At the r2SCAN meta-GGA level, KBaLaSiO5 (Ima2) shows a volume of 15.6 Å³ per atom. At the r2SCAN meta-GGA level, Pd2Te3 (R-3) shows a volume of 24.6 Å³ per atom. According to r2SCAN meta-GGA, SrBe4O5 (P321) has a volume of 9.7 Å³ per atom. At the r2SCAN meta-GGA level, Ba3Nb8HO13 (Cmmm) shows a volume of 13.4 Å³ per atom. At the r2SCAN meta-GGA level, LaPaO4 (I41/amd) shows a volume of 14.0 Å³ per atom. At the r2SCAN meta-GGA level, AcNiO3 (Pm-3m) shows a volume of 11.8 Å³ per atom. According to r2SCAN meta-GGA, Mg2CuZn3 (P4332) has a volume of 15.4 Å³ per atom. At the r²SCAN+rVV10 level, Ba2ScInSe5 (Cmc21) shows a volume of 28.8 Å³ per atom. According to r2SCAN meta-GGA, V5Ni2Rh (P-4m2) has a volume of 12.6 Å³ per atom. At the r²SCAN+U level, SrCdFeGaO5 (P212121) shows a volume of 12.8 Å³ per atom. According to r2SCAN meta-GGA, SrZnO2 (P3121) has a volume of 15.2 Å³ per atom. Experiment gives SrZnO2 (Pnma) a volume of 13.90 Å³/atom (diffraction). According to r²SCAN+rVV10, Fr6AlSb3 (P21/m) has a volume of 45.8 Å³ per atom. At the r2SCAN meta-GGA level, RbNaY2O4 (P63mc) shows a volume of 15.6 Å³ per atom. According to r²SCAN+rVV10, Hf2S (P63/mmc) has a volume of 18.9 Å³ per atom. At the r2SCAN meta-GGA level, NaIr2Si2 (P4/nmm) shows a volume of 16.2 Å³ per atom. According to r2SCAN meta-GGA, LaCuAl3 (P21/m) has a volume of 19.7 Å³ per atom.